Compound; Symmetry; measured; Functional; Compression modulus [GPa]
Cr2O3; R-3c; bulk modulus 224 GPa (corundum); HSEsol; 254
rock-salt EuS; Fm3̄m, no. 225; bulk modulus 61.5 GPa (NaCl-type (B1), X-ray diffraction under pressure); revPBE+D3; 56